Calculated properties

| Compound | Symmetry | Case | Theory | Remark | Result | expt. |
|---|---|---|---|---|---|---|
| hexagonal K2NaBi | P6_3/mmc, no. 194 | -1% biaxial strain in the (0001) plane | MACE-MPA-0 (machine-learned potential) | without LO-TO splitting | highest zone-center phonon frequency 140 cm-1 | - |
| cubic NbRuMo2 | F-43m, no. 216 | - | PET-OMAD-S (machine-learned potential) | - | longitudinal speed of sound in a polycrystal 5.908 km/s; transverse speed of sound in a polycrystal 2.882 km/s; elastic Debye temperature 387.8 K | - |
| monoclinic KRbTl2O2 | Cm, no. 8 | -1.6% biaxial strain in the (010) plane | r2SCAN | - | lattice constant a 13.15 Å; lattice constant b 3.688 Å; lattice constant c 6.235 Å; density 6.483 g/cm³; mean distance to the nearest neighbour 2.461 Å; shortest distance from Rb to its first shell of neighbours 2.789 Å | - |
| hcp Ag | - | +4.5% shear strain between [0001] and [11-20] | r2SCAN | - | density of states within about 0.2 eV of the Fermi level 0.267 states/eV per atom; mean Fermi velocity 14.10 10⁵ m/s; energy relative to the unstrained cell 2.416 meV/atom; shear stress 1.119 GPa | - |
| Ru2Pt | C2/c | - | HSE06 | - | calculated band gap 0.00 eV | - |
| cubic La3AlO | Pm-3m, no. 221 | - | HSE06 | - | calculated band gap 0.00 eV | - |
| rhombohedral Ag3AuSe2 | R32, no. 155 | - | PBEsol | - | calculated band gap 0.69 eV | Ag3AuSe2 (I4132): band gap 0.9 eV (powder, diffuse reflectance) |
| hexagonal SnPtMo2S8 | P-6m2, no. 187 | - | BEEF-vdW | doubtful: it relaxed to a cell whose proportions differ from the given one's by over 8% | density of states within about 0.4 eV of the Fermi level 0.265 states/eV per atom | - |
| monoclinic KNaTl2Br4 | P2/m, no. 10 | - | HISS+SOC | - | calculated band gap 3.86 eV | - |
| trigonal ordered Cs0.5Li2.5Bi | P3m1, no. 156 | - | r2SCAN | - | lowest optical phonon at the zone centre (negative if imaginary) 22.93 cm⁻¹ | - |
| orthorhombic Ag2SiTe3 | Cmc2_1, no. 36 | - | r²SCANh | - | calculated smallest direct gap 1.385 eV | - |
| monoclinic Ca2FeCo3Si2P2 | C2, no. 5 | +2.4% biaxial strain in the (001) plane, other dimensions held | HSE06 | - | calculated band gap 0.00 eV | - |